Computed values

At the r2SCAN+rVV10 level, Sr4OBr6 (P63mc, hexagonal) shows an enthalpy of formation of -2.60 eV atom⁻¹.
At the r²SCAN level, L21 ScNi2In shows a magnetic moment of 0.00 μ_B/atom.
According to r²SCAN, Lu2NiPb2 (C2/m) has a magnetic moment of 0.00 μ_B/atom.
According to GGA-PBE, K2FeF6 (Fm-3m, cubic) has a computed electronic band gap of 0.00 eV.
According to r²SCAN, LuZrBi (I4/mmm, tetragonal) has an enthalpy of formation of -0.56 eV atom⁻¹.
At the r²SCAN level, dehydrated dioptase (copper metasilicate) shows a theoretical density of 2.98 g cm⁻³ and an energy of cohesion of 5.49 eV atom⁻¹.
According to r²SCAN, NiZnSb (P4/nmm, tetragonal) (spin-paired calculation) has an enthalpy of formation of -0.19 eV atom⁻¹.
According to r²SCAN, FeRhF8 (C2/m, monoclinic) has a theoretical density of 3.35 g cm⁻³, an energy relative to competing phases of 18 meV per atom and an energy of cohesion of 3.66 eV atom⁻¹.
At the r²SCAN level, LuZrSn (Pnma) shows a mean atomic volume of 25.3 Å^3/atom.
According to PET-OMat, by heating in classical dynamics, Mn2CrF6 (P21, monoclinic) (temperature: 800) has an onset temperature of the first change in average crystal symmetry in MD heating runs using a universal machine-learning potential of 650 K.
According to r²SCAN, ScVBO4 (Pnma, orthorhombic) has a magnetic moment of 0.00 μ_B/atom.
At the r2SCAN+U level, BaPaUO6 (P42/mmc, tetragonal) (remark: the magnetic order is undecided) shows a magnetic moment of 0.11 μ_B/atom.
According to r2SCAN+U, Mn9O8Cl2 (P-4m2, tetragonal) (remark: the magnetic order is undecided) has a magnetic moment of 0.26 μ_B/atom.
According to r²SCAN, ferroelectric LiTaO3 (R3c) has an enthalpy of formation of -2.95 eV atom⁻¹. In experiments on it, the formation enthalpy is -1416 kJ/mol (rhombohedral, powder, 298 K, oxide melt solution calorimetry with thermochemical cycle).
At the r²SCAN level, Li3AlP2 (Ibam, orthorhombic) shows a magnetic moment of 0.00 μ_B/atom.
According to r2SCAN+rVV10, Cs5Cd3Tl10 (Amm2, orthorhombic) has a mean atomic volume of 37.3 Å^3/atom.